| compound | symmetry | case | method | remark | result | lab value |
|---|---|---|---|---|---|---|
| strontium zirconium hafnium oxide (Sr2ZrHfO6) | Fm-3m | - | GGA-PBEsol | - | formation enthalpy -3.40 eV/atom | - |
| chalcopyrite AgInTe2 | - | - | PET-MAD-S 1.6 (machine-learned potential) | - | relative energy vs. the R3m polymorph -56.81 meV atom⁻¹ | - |
| intermetallic CrFePt2Ni4 | Pmmm | - | PET-OMat-S (machine-learned potential) | - | average volume per atom 12.4 Å3/atom | - |
| yttrium gallium nitride (YGa4N5) | C2/m | - | GGA-PBEsol | - | formation enthalpy -0.45 eV/atom | - |
| potassium yttrium hafnium sulfide (KYHf2S6) | Amm2 | - | WC | - | calculated electronic band gap 0.61 eV | - |
| lead tin titanium oxide (Pb2SnTiO6) | P4mm | - | GGA-PBEsol | - | lowest ω_opt(Γ) (< 0 if imaginary) 28.88 cm⁻¹; average electronic part of the relative permittivity 6.416; orientationally averaged refractive index in the long-wavelength limit 2.533; refractive index difference n_e − n_o -0.085 | - |
| cassiterite (SnO2) | - | - | PET-OMat-S (machine-learned potential) | - | c11 -72.45 GPa; c12 419.6 GPa; c13 126.8 GPa; c33 370.6 GPa; c44 85.84 GPa | C11 261.7 GPa (single crystal), C12 177 GPa (single crystal, ultrasonic pulse superposition), C13 155.5 GPa (single crystal), C33 449.6 GPa (single crystal), C44 103.7 GPa (single crystal) |
| intermetallic Sc2CoZn4Pb4 | Pmm2 | - | SevenNet-l3i5 (machine-learned potential) | - | lowest ω_opt(Γ) (< 0 if imaginary) 26.27 cm⁻¹ | - |
| Ba2SnTiO6 | P4/mmm | at 8 GPa | HSE06 | - | calculated electronic band gap 4.12 eV | - |
| KLaZrTiO6 | P2/m | - | r²SCAN | - | average volume per atom 13.0 Å3/atom | - |
| intermetallic WMo | Cmmm | - | TPSS | - | calculated electronic band gap 0.00 eV | - |
| Pb3Si3P8 | P-6 | lattice fixed to that of Ge3Si3P8 | GGA-PBE | - | N(E) within ~0.4 eV of E_F 0.428 states/eV per atom | - |
| FeBr3 | R-3 | - | LDA | - | calculated minimum direct energy gap 0.345 eV | - |
| Hf2ZrTiO8 | P-4m2 | +2.4% biaxial strain in the (001) plane | LDA | - | lattice parameter a 3.999 angstrom; c-axis length 9.940 angstrom; density 6.520 g/cm3; mean nearest-neighbour (NN) spacing 2.018 angstrom; smallest first-neighbour distance of zirconium 2.062 angstrom; lattice strain perpendicular to the (001) planes -2.891 % | - |
| intermetallic RhPtAl2 | P4/mmm | (001) biaxial strain, ε = -2.25% | PET-MAD-S 1.6 (machine-learned potential) | without LO-TO splitting | highest optical phonon frequency at Γ 385 cm⁻¹ | - |
| WC-type MoN | - | (0001) biaxial strain, ε = -3% | GGA-PBEsol | - | N(E) within ~0.2 eV of E_F 0.511 states/eV per atom; mean magnitude of the group velocity on the Fermi surface 6.848 10⁵ m/s; elastic strain energy 41.41 meV atom⁻¹; mean in-plane normal stress in the tension-positive convention -23.26 GPa | - |
| zinc tin sulfide (ZnSnS3) | R3c | - | PBE+D3(BJ) | - | average volume per atom 20.0 Å3/atom | - |
| PbH2GeO4 | I-42d | - | GGA-PBEsol | - | formation enthalpy -1.40 eV/atom | - |
| yttrium scandium indium nitride (YSc2InN4) | R3m | (0001) biaxial strain, ε = -1.2% | LDA | - | electron band mass 0.38 m_e | - |
| CuPt-ordered InAlP2 | R3m | -1.5% biaxial strain in the (0001) plane | TPSS | - | average volume per atom 22.8 Å3/atom | - |
| Al5NP4 | R3m | - | GGA-PBE | - | directionally averaged hole effective mass (harmonic mean) 0.380 m_e | - |
| InSb-I | - | - | rSCAN | doubtful: the gap is so narrow that the bands may be crossed or inverted | calculated minimum direct energy gap 0.042 eV | band gap 0.17 eV (zincblende, 300 K) |
| Si3C5 | P-43m | (001) biaxial strain, ε = -2.25% | GFN1-xTB (tight binding) | - | average volume per atom 9.4 Å3/atom | - |
| AsNbS4 | - | sheet | GGA-PBEsol | - | formation enthalpy -0.43 eV/atom | - |
| SnReSSe3 | P3m1 | -3% biaxial strain in the (0001) plane | LDA | - | N(E) within ~0.2 eV of E_F 0.666 states/eV per atom | - |
| β-AlF3 | - | - | GGA-PBE | - | lattice parameter a 7.030 angstrom; b-axis length 12.17 angstrom; c-axis length 7.258 angstrom; density 2.695 g/cm3; mean nearest-neighbour (NN) spacing 1.823 angstrom | a = 6.931, b = 12.002, c = 7.134 Å (diffraction, on the paper's own axes); AlF3 (trigonal, R-3c): density 3.1 g/cm³ |
| Zr3Si3N8 | R3 | - | HSE06@PBE | - | calculated electronic band gap 3.81 eV | - |
| indium arsenide (InAs) | Pa-3 | - | r²SCAN | - | hardness (Vickers, empirical estimate) 4.689 GPa; longitudinal acoustic velocity (polycrystalline average) 4.021 km s⁻¹; polycrystalline shear wave velocity 2.268 km s⁻¹; Debye temperature from elastic wave velocities 253.2 K | InAs (F-43m): longitudinal speed of sound 4.28 km/s, transverse speed of sound 2.35 km/s; InAs (sphalerite, F-43m): microindentation hardness 330 kgf/mm², or 3.24 GPa, Debye temperature 249 K |
| Na4Br3Cl | Pm-3m | at 1 GPa | GW (G₀W₀@PBEsol) | - | calculated minimum direct energy gap 7.058 eV | - |
| SnSSe | P-3m1 | (0001) biaxial strain, ε = +1% | r²SCAN+rVV10 | - | electron band mass 0.33 m_e | - |
| W3MoSi8 | C2/m | at 10 GPa | GGA-PBEsol | - | lattice parameter a 12.23 angstrom; b-axis length 3.158 angstrom; c-axis length 8.359 angstrom; density 9.383 g/cm3; mean nearest-neighbour (NN) spacing 2.572 angstrom; smallest first-neighbour distance of tungsten 2.576 angstrom | - |
| SnSi4Ge5 | I-4m2 | - | GGA-PBE | - | c33 116.8 GPa; c44 57.80 GPa; Poisson's ratio (Voigt–Reuss–Hill average) 0.206; hardness (Vickers, empirical estimate) 7.368 GPa; longitudinal acoustic velocity (polycrystalline average) 5.589 km s⁻¹; polycrystalline shear wave velocity 3.400 km s⁻¹ | - |